SrPd2P2 [Fmmm, No. 69] by WC -> density of states within about 0.4 eV of the Fermi level 0.388 states/eV per atom
LuTiRu2 [Fm-3m, No. 225] by vdW-DF (remark: doubtful: it includes the strain energy of another functional's geometry) -> formation energy -0.51 eV/atom
rock-salt PbSe, +1.5% [001] uniaxial strain by GGA-PBEsol (remark: without LO-TO splitting) -> highest zone-center phonon 55 cm-1 [experimental value: unstrained PbSe (Fm-3m): zone-centre TO phonon 5.4 meV (far-infrared reflection)]
ordered Hf0.75Zr0.25N [Pm-3m, No. 221] by GGA-PBE (remark: doubtful: it includes the strain energy of another functional's geometry) -> formation energy -1.93 eV/atom
2H-Ag, (0001) biaxial strain, ε_∥ = +1%, ε_⊥ = 0 by GGA-PBEsol -> resistivity at 300 K 2.2 μΩ cm [experimental value: unstrained Ag (Fm-3m): resistivity 1.62 μΩ cm (bulk)]
Ti2VCN2 [P3m1, No. 156] by GGA-PBEsol -> lowest optical phonon at the zone centre (negative if imaginary) 178.8 cm⁻¹
ordered K1.75Li0.25S [P-43m, No. 215] by DFT-LDA -> calculated band gap 2.28 eV
B1 CaO by GGA-PBE -> electron effective mass 0.59 m_e [experimental value: CaO (phase not stated): electron mass 0.5 m_e (700 K, Hall mobility)]
C15 ZrZn2 [Fd-3m, No. 227], -3% [001] uniaxial strain, lateral dimensions fixed by GGA-PBEsol -> density of states within about 0.2 eV of the Fermi level 1.194 states/eV per atom, Drude plasma energy (mean over directions) 3.883 eV, Drude plasma energy (in the basal plane) 3.887 eV, Drude plasma energy (along c) 3.874 eV, resistivity times mean free path, ρλ (mean over directions) 9.603 10⁻¹⁶ Ω m², resistivity times mean free path, ρλ (in the basal plane) 9.464 10⁻¹⁶ Ω m²
ordered W0.5Mo0.5GeSi [P4mm, No. 99] by GGA-PBEsol (remark: without LO-TO splitting) -> highest zone-center phonon 376 cm-1
Li2CGe [P6_3/mmc, No. 194] by MACE-MPA-0 (machine-learned potential) -> formation energy 0.74 eV/atom
NaInO2 [R-3m, No. 166], +3.6% (0001) biaxial strain by HSE06@PBE -> calculated band gap 3.19 eV [experimental value: unstrained NaInO2 (rhombohedral delafossite, R-3m): band gap 3.9 eV (powder, diffuse reflectance spectroscopy)]
Heusler ZrNi2In by PET-OMAD-S (machine-learned potential) -> shear modulus (Hill average) 54.70 GPa, Young's modulus (Hill average) 145.7 GPa, elastic constant C11 191.2 GPa, elastic constant C12 120.2 GPa, elastic constant C44 73.13 GPa, Poisson's ratio (Hill average) 0.331
TaAl2 [P6/mmm, No. 191] by PET-OMAD-S (machine-learned potential) -> shear modulus (Hill average) 56.67 GPa, Young's modulus (Hill average) 149.6 GPa, elastic constant C11 191.8 GPa, elastic constant C12 117.7 GPa, elastic constant C13 87.50 GPa, elastic constant C33 280.0 GPa
Pb2SnS2Se [I4/mmm] by PET-OMat-S (machine-learned potential) -> lowest optical phonon at the zone centre (negative if imaginary) -38.10 cm⁻¹
LiBC [P6_3/mmc, No. 194], under 3 GPa by GGA-PBEsol -> calculated smallest direct gap 1.349 eV